Computed values

Compound; Symmetry; System; Theory; Result; observed
yttrium protactinium osmium germanide YPaOs2Ge4; Immm; -; r²SCAN; calculated E_gap 0.00 eV; -
potassium sodium nickel nitride KNa2Ni2N2; P4/mbm; -; r²SCAN+rVV10; "minimum principal-axis plasma energy ħω_p,min 0.80 eV; flat-surface solar absorptance 59 %; plasmonic figure of merit −ε′/ε″ at 633 nm 0.96; reflectivity at 633 nm 40 %; visible light transmittance of a film 10 nm thick 90 %; difference in %R between polarizations (λ = 633 nm) 81 points"; -
technetium silicide TcSi; Pm-3m; -; r²SCAN; ΔE_f -0.42 eV per atom; -
NbSe2Br2; C2/m; -; r²SCAN+rVV10; "mass density 5.30 g cm⁻³; E_hull (compound itself excluded from the hull) -18 meV per atom; cohesive energy of the solid 3.93 eV per atom"; -
α-CdSO4; Pmn2_1; -; rev-vdW-DF2; net spin moment 0.00 Bohr magnetons per atom; -
tin fluoride SnF4; I4/mmm; -; HSE; calculated E_g^dir 5.86 eV; -
CsAc2CuSeS3; R3m; -; HSE; calculated E_g^dir 2.58 eV; -
sodium tungsten oxide Na2W2O7; Cmc2_1; gap: G0W0; G0W0@r²SCAN; calculated lowest direct QP bandgap (G0W0, before subtracting the exciton binding energy) 4.15 eV; -
sodium selenide Na2Se2; P6_3/mmc; -; r²SCAN+rVV10; ΔE_f -0.99 eV per atom; formation enthalpy = -193.9 kJ/mol for NaSe, or -1.005 eV/atom (reaction calorimetry in liquid ammonia)
Bi(CO3)(OH); P212121; -; HSE; calculated E_gap 5.19 eV; -
claudetite II (As2O3); -; -; G0W0@r²SCAN; "calculated G₀W₀ quasiparticle gap to which the spectrum is aligned 6.22 eV; calculated G0W0 band gap 6.22 eV"; band gap = 4.0 eV (monoclinic)
strontium titanium oxide Sr2Ti3O8; Cmm2; -; r²SCAN; net spin moment 0.00 Bohr magnetons per atom; -